- Zn<sub>3</sub>Al (space group P6<sub>3</sub>/mmc, No. 194): PBEsol (remark: without LO-TO splitting) highest-frequency Γ mode without LO–TO splitting 268 cm-1
- Na<sub>2</sub>Li<sub>4</sub>PSb (space group Pmm2, No. 25): HSE06 (remark: without LO-TO splitting) highest-frequency Γ mode without LO–TO splitting 461 cm-1
- Al<sub>3</sub>BNP<sub>3</sub> (space group Cm, No. 8): SOGGA (remark: without LO-TO splitting) highest-frequency Γ mode without LO–TO splitting 741 cm-1
- TaV2N3 (space group R32): PBEsol (remark: without LO-TO splitting) highest-frequency Γ mode without LO–TO splitting 681 cm-1
- CoInSi (space group P2<sub>1</sub>/m, No. 11), ε<sub>biax</sub> = +2% in the (010) plane: PBEsol (remark: without LO-TO splitting) highest-frequency Γ mode without LO–TO splitting 404 cm-1
- Mg<sub>3</sub>Ga (space group Pm-3m, No. 221): PET-OMAD-S (machine-learned potential) (remark: without LO-TO splitting) highest-frequency Γ mode without LO–TO splitting 267 cm-1
- FeSi-type ruthenium monosilicide, +1% strain along the [110] axis, no transverse cell relaxation: SOGGA11 (remark: without LO-TO splitting) highest-frequency Γ mode without LO–TO splitting 435 cm-1
- MgV<sub>2</sub>O<sub>6</sub> (magnesium metavanadate) (space group C2/m, No. 12): PBEsol (remark: without LO-TO splitting) highest-frequency Γ mode without LO–TO splitting 1002 cm-1; vs experiment: highest zone-centre phonon = 925 cm⁻¹ (powder, Raman)
- Na2TlInF6 (space group R3), +3% shear strain between [0001] and [11-20]: PBEsol (remark: without LO-TO splitting) highest-frequency Γ mode without LO–TO splitting 457 cm-1
- HfTi3O8 (space group P2/m): PBEsol (remark: without LO-TO splitting) highest-frequency Γ mode without LO–TO splitting 801 cm-1
- beta-selenium(IV) oxide (space group Pmc2<sub>1</sub>, No. 26), ε<sub>biax</sub> = -1.6% in the (001) plane: HSE06+D3(BJ) (remark: without LO-TO splitting) highest-frequency Γ mode without LO–TO splitting 961 cm-1
- Cd<sub>3</sub>Hg<sub>3</sub>Se<sub>2</sub>Te<sub>4</sub> (space group Cm, No. 8), +2.4% strain along the [010] axis, no transverse cell relaxation: Stillinger-Weber (force field) (remark: without LO-TO splitting) highest-frequency Γ mode without LO–TO splitting 230 cm-1
- CaMgIn2 (space group Fm-3m): PBEsol (remark: without LO-TO splitting) highest-frequency Γ mode without LO–TO splitting 183 cm-1
- Cs<sub>2</sub>TeO<sub>4</sub> (caesium tellurate) (space group I4/mmm, No. 139): PBEsol (remark: without LO-TO splitting) highest-frequency Γ mode without LO–TO splitting 722 cm-1
- pyrite titania: GFN1-xTB (tight binding) (remark: without LO-TO splitting) highest-frequency Γ mode without LO–TO splitting 575 cm-1; vs experiment: TiO2 (P42/mnm): highest zone-centre phonon = 828 cm⁻¹ (300 K, polarised Raman)
- TiAl<sub>2</sub> (space group Cmmm, No. 65), ε<sub>biax</sub> = -1% in the (100) plane: HSE06 (remark: without LO-TO splitting) highest-frequency Γ mode without LO–TO splitting 367 cm-1
- Ba<sub>2</sub>LaTaO<sub>6</sub> (space group R-3, No. 148), under uniaxial strain of +2.4% in the [1-100] direction: PBEsol (remark: without LO-TO splitting) highest-frequency Γ mode without LO–TO splitting 763 cm-1
- YHfB<sub>4</sub> (space group Immm, No. 71): PBEsol (remark: without LO-TO splitting) highest-frequency Γ mode without LO–TO splitting 754 cm-1
- CsAlTe<sub>2</sub> (space group Ama2, No. 40): r2SCAN (remark: without LO-TO splitting) highest-frequency Γ mode without LO–TO splitting 366 cm-1
- BaCaAs2 (space group P-6m2), +1% uniaxial strain along [1-100]: SG4 (remark: without LO-TO splitting) highest-frequency Γ mode without LO–TO splitting 222 cm-1
- AlB2-type scandium diboride, ε<sub>biax</sub> = +0.8% in the (0001) plane: HSE06 (remark: without LO-TO splitting) highest-frequency Γ mode without LO–TO splitting 805 cm-1
- Zr<sub>3</sub>MnO (space group Pm-3m, No. 221), under uniaxial strain of -3% in the [110] direction: CHGNet 0.3.0 (machine-learned potential) (remark: without LO-TO splitting) highest-frequency Γ mode without LO–TO splitting 468 cm-1
- ordered Cs<sub>1.5</sub>Rb<sub>0.5</sub>S (space group P-4m2, No. 115): PBEsol (remark: without LO-TO splitting) highest-frequency Γ mode without LO–TO splitting 176 cm-1
- ordered In<sub>0.25</sub>Al<sub>0.75</sub>Sb (space group Pmm2, No. 25): r2SCAN (remark: without LO-TO splitting) highest-frequency Γ mode without LO–TO splitting 330 cm-1
- CaCl<sub>2</sub> (calcium dichloride) (space group P-3m1, No. 164): r2SCAN+D3(BJ) (remark: without LO-TO splitting) highest-frequency Γ mode without LO–TO splitting 252 cm-1
- PbBrI (space group R-3m), +2% biaxial strain in the (0001) plane, other dimensions held: PET-OMAD-S+D3(BJ) (machine-learned potential) (remark: without LO-TO splitting) highest-frequency Γ mode without LO–TO splitting 127 cm-1
- Sc<sub>2</sub>C (discandium carbide) (space group P-3m1, No. 164), (0001)-plane biaxial strain: +1%, cell clamped out of plane: r2SCAN (remark: without LO-TO splitting) highest-frequency Γ mode without LO–TO splitting 458 cm-1
- perovskite Ti<sub>3</sub>AlC: PET-OMAD-S (machine-learned potential) (remark: without LO-TO splitting) highest-frequency Γ mode without LO–TO splitting 711 cm-1
- LaAg<sub>3</sub>Si<sub>2</sub> (space group Cmmm, No. 65): PET-MAD-S 1.6 (machine-learned potential) (remark: without LO-TO splitting) highest-frequency Γ mode without LO–TO splitting 253 cm-1
- KNa<sub>4</sub>CuO<sub>2</sub>Se (space group P4/mmm, No. 123), under uniaxial strain of -3% in the [001] direction: r2SCAN (remark: without LO-TO splitting) highest-frequency Γ mode without LO–TO splitting 707 cm-1
- HfZrGeP (space group R3m, No. 160): PBEsol (remark: without LO-TO splitting) highest-frequency Γ mode without LO–TO splitting 373 cm-1
- CaPbF<sub>6</sub> (calcium hexafluoroplumbate(IV)) (space group R-3, No. 148): SevenNet-0 (machine-learned potential) (remark: doubtful: it relaxed to a cell whose proportions differ from the given one's by over 8%; without LO-TO splitting) highest-frequency Γ mode without LO–TO splitting 523 cm-1